compound; symmetry; case; observed; theory; remark; result
In4AlN2As3; R3m, no. 160; -; -; SCAN+rVV10; doubtful: it includes the strain energy of another functional's geometry; formation energy -0.03 eV per atom
Rb2NaAgTiSe4; C222, no. 21; -; -; r2SCAN+D3(BJ); -; mean electron effective mass 1.35 electron masses
Li2MgZn; Fm-3m; -; -; r2SCAN; -; "density of states within about 0.2 eV of the Fermi level 0.331 states/eV per atom; mean Fermi velocity 10.14 10⁵ m/s; Drude plasma energy (mean over directions) 7.521 eV; resistivity times mean free path, ρλ (mean over directions) 9.263 10⁻¹⁶ Ω m²"
RbLi2F3; Immm, no. 71; -; -; PBEsol; -; volume 12.2 Å³ per atom
Zr2PtSi2; P4/mbm, no. 127; -; -; LDA; -; computed band gap 0.00 eV
ZnIr2Se4; Fd-3m; -; -; PBEsol; -; mean electron effective mass 0.24 electron masses
BaNi2As2; P-3m1, no. 164; -; -; r2SCAN+SOC; -; volume 20.5 Å³ per atom
Bi4O7; P-1, no. 2; (100) in-plane biaxial strain of +1.5%; unstrained Bi4O7 (P-1): band gap = 1.89 eV (optical gap quoted from earlier work); r2SCAN+D4; -; computed band gap 1.57 eV
CaNi3Al2; P6/mmm, no. 191; at a pressure of 8 GPa; -; SevenNet-l3i5 (machine-learned potential); without LO-TO splitting; highest zone-center phonon frequency 438 cm⁻¹
LaZn2GaGe; Imm2, no. 44; -; -; PBEsol; -; "lowest optical phonon at the zone centre (negative if imaginary) 42.62 cm⁻¹; electron-phonon coupling constant λ 0.324; electrons' mean free path at 300 K 8.803 nm"
Hg2Zn2Se3Te; Pm; on the lattice of Cd2Zn2Se3Te; -; B1WC; -; computed smallest direct gap 0.735 eV
CaSn2S3; P-3m1; -; -; DD-RSH-CAM; -; computed band gap 0.84 eV
TiZn2Ge; P4/mmm, no. 123; same cell size and shape as HfZn2Ge; -; HSE06; -; "density of states within about 0.2 eV of the Fermi level 0.276 states/eV per atom; mean Fermi velocity 7.183 10⁵ m/s"
ordered Mg0.5Cd0.5Se0.25Te0.75; Amm2, no. 38; -; -; PET-MAD-S 1.6 (machine-learned potential); -; lowest optical phonon at the zone centre (negative if imaginary) 29.82 cm⁻¹
Rb3CuI2; Immm; +1.5% biaxial strain in the (001) plane, other dimensions held; -; PBEsol; without LO-TO splitting; highest zone-center phonon frequency 76 cm⁻¹
GeSn2Se2Te; P3m1, no. 156; -; -; r2SCAN; doubtful; mean electron effective mass 0.31 electron masses
LuInSe2; R3m, no. 160; (0001) in-plane biaxial strain of -1%; -; HISS; without LO-TO splitting; highest zone-center phonon frequency 174 cm⁻¹
BaCd2; P6/mmm; -; -; PBEsol; doubtful; mean Fermi velocity 4.631 10⁵ m/s
selenium monosulfide (SeS); P1, no. 1; (010) in-plane biaxial strain of +3%; -; HSE06+D3; -; lowest optical phonon at the zone centre (negative if imaginary) 53.00 cm⁻¹
β-Al2TiO5; Cmcm; -; -; GLLB-SC; -; computed band gap 5.19 eV
ordered Ta0.5Nb0.5; Fd-3m, no. 227; -; TaNb (alloy, Im-3m): electron–phonon coupling constant = 0.708 (by McMillan's formula); r2SCAN; -; "electron-phonon coupling constant λ 1.202; electrons' mean free path at 300 K 2.817 nm"
Hf2NiSn3; R-3m; -; -; PBEsol; without LO-TO splitting; highest zone-center phonon frequency 266 cm⁻¹
Hf2ZnGa; Amm2, no. 38; -; -; PBEsol; -; computed band gap 0.00 eV
K5H4I; Immm, no. 71; -; -; PBEsol+D3; -; computed smallest direct gap 3.362 eV
BiAlTe3; P2_1/m, no. 11; -; -; LDA; -; volume 35.0 Å³ per atom
TaTiPd2Cu2Al2; P-4m2, no. 115; -; -; r2SCAN; -; formation energy -0.44 eV per atom
W2Ti2GeSi7; P4mm; -; -; r2SCAN+D3(BJ)-ATM; -; volume 13.7 Å³ per atom
WCo2; Cmcm, no. 63; -; -; r2SCAN; without LO-TO splitting; highest zone-center phonon frequency 268 cm⁻¹
Mg2CuAlSe4; I-42m, no. 121; (100) in-plane biaxial strain of +3%; -; PBEsol+D3; -; computed smallest direct gap 1.518 eV
Ca2SnSe2S; Imm2, no. 44; (001) in-plane biaxial strain of +2.25%; -; rSCAN; -; volume 26.6 Å³ per atom
MoNi; Pmma, no. 51; same cell size and shape as MoPt; -; HSE06; without LO-TO splitting; highest zone-center phonon frequency 162 cm⁻¹
Mg2Rh3In; Cmmm, no. 65; -1.5% uniaxial deformation along [100]; -; PET-OMat-S (machine-learned potential); -; "energy relative to the unstrained cell 1.904 meV/atom; uniaxial stress, positive in tension -2.559 GPa"